Calculated properties

compound, space group, system, experiment, functional, remark, highest zone-center phonon frequency [cm-1]
SrIrNi, Imma, -, -, PBEsol, without LO-TO splitting, 204
W3S2Se4, P3m1, -, -, r2SCAN+rVV10, without LO-TO splitting, 369
Ge1 Hf1 Pd1 Si1, #31, -, -, r2SCAN, without LO-TO splitting, 362
mohite (dicopper tin trisulfide), -, at p = 3 GPa, -, r2SCAN, without LO-TO splitting, 371
quaternary Heusler MnCoNiSn, #216, "+1% biaxial strain in (001), no Poisson relaxation", -, PBEsol, without LO-TO splitting, 227
Ag2 Au1 In1, #123, fixed Pd2AuIn cell, -, MACE-MPA-0 (machine-learned potential), without LO-TO splitting, 185
Ag1 In1 Sn8, #21, -, -, r2SCAN, without LO-TO splitting, 135
In2S3, R-3c, -, "In2S3 (tetragonal defect spinel, I41/amd): highest zone-centre phonon 367 cm⁻¹ (Raman scattering)", r2SCAN, without LO-TO splitting, 341